Calculated properties

W₃Ni (Pm3̄m, #221) | PET-OMat-S (machine-learned potential) | volume per atom: 14.9 Å³/atom
NbMoO₄ (C2/m, #12), biaxially strained by -2.4% in the (010) plane | r2SCAN | volume per atom: 10.9 Å³/atom
CaAl2TiO6 (R32) | PBEsol | volume per atom: 9.6 Å³/atom
Al4Zr2C5 (R-3m), -1.5% biaxial strain in the (0001) plane | PET-MAD-S 1.6 (machine-learned potential) | volume per atom: 11.8 Å³/atom [measured: unstrained Al4Zr2C5 (R3m): volume = 11.86 Å³/atom (diffraction)]
PbF₄ (I4/mmm, #139) | PBE+D3(BJ) | volume per atom: 15.4 Å³/atom [measured: volume = 14.48 Å³/atom (diffraction)]
LiBiHf₂O₆ (I4̄2m, #121), 4 GPa | PBEsol | volume per atom: 12.5 Å³/atom
B20 NiSi (P213), +1.2% uniaxial strain along [111] | PBEsol | volume per atom: 11.2 Å³/atom [measured: unstrained NiSi (Pnma): volume = 12.10 Å³/atom (diffraction)]
Mn₃Ge (Pm3̄m, #221) | r2SCAN (remark: doubtful) | volume per atom: 13.5 Å³/atom
GaInO3 (R3c) | PBEsol | volume per atom: 11.1 Å³/atom [measured: GaInO3 (P63/mmc): volume = 11.42 Å³/atom (diffraction)]
Ge3C2 (R3m) | rev-vdW-DF2 | volume per atom: 14.9 Å³/atom
GaPO₄ (I4̄, #82) | PBEsol | volume per atom: 15.1 Å³/atom [measured: GaPO4 (P3121): volume = 12.74 Å³/atom (293 K, diffraction)]
Cd₄S₂TeSe (P4̄m2, #115) | PET-OMat-S (machine-learned potential) | volume per atom: 29.5 Å³/atom